Simulation summary

At the r2SCAN+rVV10 with HSE06 band edges level, P63/mmc Tb(0001) on P63mc AlN(0001)A (remark: this method failed a lab check: a barrier's change between two metals on one substrate; 4f levels left out) shows an n-type SBH of 2.92 eV and a p-type SBH of 2.72 eV.

According to r2SCAN+rVV10, the 1T'-MoTe2(001)/orthorhombic Si2N2O(110) interface (remark: this method failed a lab check: work of separation) has an ideal work of separation (W_sep) of 0.363 J m⁻².

At the HSE06+SOC level, an Al0.3125Ga0.6875As0.6875Sb0.3125/Ga0.6875In0.3125As heterostructure, (001) orientation, at the in-plane lattice constant of InP shows a band offset CBM(In0.3125Ga0.6875As) − CBM(Al0.3125Ga0.6875As0.6875Sb0.3125) of -0.588 eV, a band offset VBM(Al0.3125Ga0.6875As0.6875Sb0.3125) − VBM(In0.3125Ga0.6875As) of 0.115 eV, a calculated bandgap of Al0.3125Ga0.6875As0.6875Sb0.3125 of 1.06 eV and a calculated bandgap of Ga0.6875In0.3125As of 0.589 eV.

According to r2SCAN+rVV10, the kesterite Cu2ZnSnS4(001)/tetragonal SrO2(001) interface has an ideal work of separation (W_sep) of 0.488 J m⁻², a shortest interatomic distance across the interface of 2.01 angstrom and an interface dipole potential step ΔV of 1.04 eV.

According to r2SCAN+rVV10, perovskite CaHfO3 has an adhesion energy per unit area on Ag(111) calculated with r2SCAN+rVV10 of 0.84 J m⁻².

According to r2SCAN+rVV10 with HSE06 band edges, a film of hexagonal Sr(0001) on wurtzite-derived Zn2PN3(100) (remark: this method failed a lab check: a barrier's change between two metals on one substrate) has an n-type SBH of 1.99 eV and a p-type SBH of 2.22 eV.

At the HSE06+SOC level, In0.375Ga0.625As/In0.625Ga0.375P on GaAs(001) shows a band offset CBM(In0.625Ga0.375P) − CBM(In0.375Ga0.625As) of 0.364 eV, a band offset VBM(In0.375Ga0.625As) − VBM(In0.625Ga0.375P) of 0.558 eV, a calculated bandgap of In0.375Ga0.625As of 0.823 eV and a calculated bandgap of In0.625Ga0.375P of 1.75 eV.

At the DFT (r2SCAN) level, Ba6ZrS8 in No. 225 shows a rigidity modulus of 25 GPa and an elastic modulus of 63 GPa.

At the r2SCAN+rVV10 level, the orthorhombic W2C(101)/1T'-MoTe2(001) interface shows an ideal work of separation (W_sep) of 1.89 J m⁻², a shortest interatomic distance across the interface of 2.66 angstrom and a work function of W2C minus that of MoTe2 of -0.478 eV.

According to HSE06+SOC, In0.5Ga0.5As0.5Sb0.5/In0.5Al0.5As on InP(001) has a band offset CBM(In0.5Al0.5As) − CBM(In0.5Ga0.5As0.5Sb0.5) of 0.190 eV, a band offset VBM(In0.5Ga0.5As0.5Sb0.5) − VBM(In0.5Al0.5As) of 0.830 eV, a calculated bandgap of In0.5Ga0.5As0.5Sb0.5 of 0.409 eV and a calculated bandgap of In0.5Al0.5As of 1.43 eV.

According to r2SCAN+rVV10, Fm-3m NbN(100) on I4/mcm CuAl2(101) has an ideal work of separation (W_sep) of 1.70 J m⁻², a shortest interatomic distance across the interface of 1.92 angstrom and a work function of NbN minus that of CuAl2 of -1.46 eV.

According to r2SCAN+rVV10, the ilmenite-type CaSnO3(0001)/α-BiNbO4(010) interface has an ideal work of separation (W_sep) of 1.59 J m⁻², a shortest interatomic distance across the interface of 2.17 angstrom and an interface dipole potential step ΔV of -0.463 eV.

At the HSE06+SOC level, a GaSb0.1875P0.8125/AlP0.25As0.75 heterostructure, (001) orientation, at the in-plane lattice constant of GaAs shows a band offset CBM(AlAs0.75P0.25) − CBM(GaP0.8125Sb0.1875) of -0.201 eV, a band offset VBM(GaP0.8125Sb0.1875) − VBM(AlAs0.75P0.25) of 0.679 eV, a calculated bandgap of GaSb0.1875P0.8125 of 1.46 eV and a calculated bandgap of AlP0.25As0.75 of 1.94 eV.

According to r2SCAN+rVV10, the antifluorite K2S(110)/rhombohedral Al2O3(01-12) interface has an ideal work of separation (W_sep) of 0.644 J m⁻², a shortest interatomic distance across the interface of 2.40 angstrom and an interface dipole potential step ΔV of -1.90 eV.

At the dielectric-dependent PBE0 level, a-Al0.8Si0.2O1.6 on a 4H-SiC substrate (remark: a learned potential made the glass) shows a calculated Eg of the dielectric of 7.53 eV.

According to r2SCAN+rVV10, F-43m ScNiSb(110) on Pnma GeS(001) has an ideal work of separation (W_sep) of 1.33 J m⁻², a shortest interatomic distance across the interface of 2.21 angstrom and an interface dipole potential step ΔV of -0.642 eV.

According to HSE06 with r2SCAN's spin-orbit shift, 1L-BiOCl/1L-MoSi2N4 has a calculated bandgap of MoSi2N4 of 2.40 eV and a calculated bandgap of BiOCl of 3.51 eV.

At the r2SCAN+rVV10 with HSE06 band edges level, P4/nmm PrSF(001) on R-3m RbHoS2(10-11) (remark: 4f levels left out) shows a band offset VBM(PrSF) − VBM(RbHoS2) of -0.173 eV and a band offset CBM(PrSF) − CBM(RbHoS2) of -1.25 eV.

At the HSE06+SOC level, a Zn0.5625Hg0.4375S/Zn0.5Cd0.125Mg0.375S0.75Se0.125Te0.125 heterostructure, (110) orientation, at the in-plane lattice constant of GaAs shows a band offset CBM(Zn0.5Cd0.125Mg0.375S0.75Se0.125Te0.125) − CBM(Hg0.4375Zn0.5625S) of 0.955 eV, a band offset VBM(Hg0.4375Zn0.5625S) − VBM(Zn0.5Cd0.125Mg0.375S0.75Se0.125Te0.125) of 0.0125 eV, a calculated bandgap of Zn0.5625Hg0.4375S of 1.69 eV and a calculated bandgap of Zn0.5Cd0.125Mg0.375S0.75Se0.125Te0.125 of 2.66 eV.

According to r2SCAN+rVV10, the tetragonal Bi2O2Se(101)/zircon-type HfSiO4(100) interface has an ideal work of separation (W_sep) of 0.583 J m⁻², a shortest interatomic distance across the interface of 1.99 angstrom and an interface dipole potential step ΔV of -1.52 eV.

According to DFT-PBEsol, ScIr3B in No. 221 has a V/N of 14 Å³/atom. Measurements on it find a volume of 12.79 Å³/atom (diffraction).

At the r2SCAN with hybrid band edges level, a-Si0.7Tb0.3O1.59N0.18 on a GaN substrate (remark: a learned potential made the glass; 4f levels left out) shows a band offset VBM(GaN) − VBM(Si0.7Tb0.3O1.59N0.18) of 1.04 eV.

At the HSE06+SOC level, an AlN/Ga0.875Al0.125N heterostructure, (10−10) orientation, at the in-plane lattice constant of Al0.5Ga0.5N (remark: this method failed a lab check: barrier for holes) shows a band offset VBM(AlN) − VBM(Al0.125Ga0.875N) of -0.795 eV.

At the r2SCAN+rVV10 with HSE06 band edges level, the tetragonal CuGaS2(101)/tetragonal SrS2(100) interface shows a band offset VBM(CuGaS2) − VBM(SrS2) of -0.288 eV and a band offset CBM(CuGaS2) − CBM(SrS2) of -0.480 eV.

At the r2SCAN+rVV10 level, 1L-Bi2Te3 contacted by Mo(100) (remark: the sheet didn't stay whole) shows a work per unit area to rigidly separate the interface of 3.88 J m⁻², an out-of-plane spacing between the 2D layer and the electrode of 1.80 angstrom, a WF of the contact of 3.91 eV and a ΔE_vac on adding the sheet of 0.598 eV.

According to r2SCAN+rVV10, the cubic NiAl(110)/cubic GaP(110) interface has a shortest interatomic distance across the interface of 2.22 angstrom and an interface dipole potential step ΔV of 0.299 eV.

At the r2SCAN+rVV10 level, P42/mnm GeO2(100) on Fm-3m CaTe(100) shows an ideal work of separation (W_sep) of 0.906 J m⁻², a shortest interatomic distance across the interface of 2.27 angstrom and an interface dipole potential step ΔV of 1.87 eV.

At the r2SCAN+rVV10 with HSE06 band edges level, a film of hexagonal Mg(0001) on 6H SiC(0001)B (remark: this method failed a lab check: a barrier's change between two metals on one substrate) shows an n-type SBH of 0.790 eV and a p-type SBH of 2.12 eV.

According to HSE06+SOC, a Ga0.875Al0.125P/GaP0.8125As0.1875 heterostructure, (001) orientation, at the in-plane lattice constant of AlP has a band offset CBM(GaAs0.1875P0.8125) − CBM(Al0.125Ga0.875P) of 0.115 eV, a band offset VBM(Al0.125Ga0.875P) − VBM(GaAs0.1875P0.8125) of -0.196 eV, a calculated bandgap of Ga0.875Al0.125P of 2.18 eV and a calculated bandgap of GaP0.8125As0.1875 of 2.10 eV.

According to r2SCAN+rVV10, Fm-3m Co(111) on Fm-3m Rb2TeCl6(111) (remark: this method failed a lab check: work of separation) has an ideal work of separation (W_sep) of 0.756 J m⁻².

At the DFT (r2SCAN) level, CrIrO4 in No. 65 (remark: the magnetic order is undecided) shows a maximum atomic magnetic moment μ_max of 2.02 μ_B, a Js of 0.27 T, a magnitude of the spin polarisation P at the Fermi energy of 12 % and an energy advantage of parallel spin alignment over the best alternative arrangement of 3 meV per magnetic atom.

At the r2SCAN+rVV10 level, the rhombohedral Bi(01-12)/tetragonal PrOBr(001) interface (remark: this method failed a lab check: work of separation) shows an ideal work of separation (W_sep) of 0.244 J m⁻².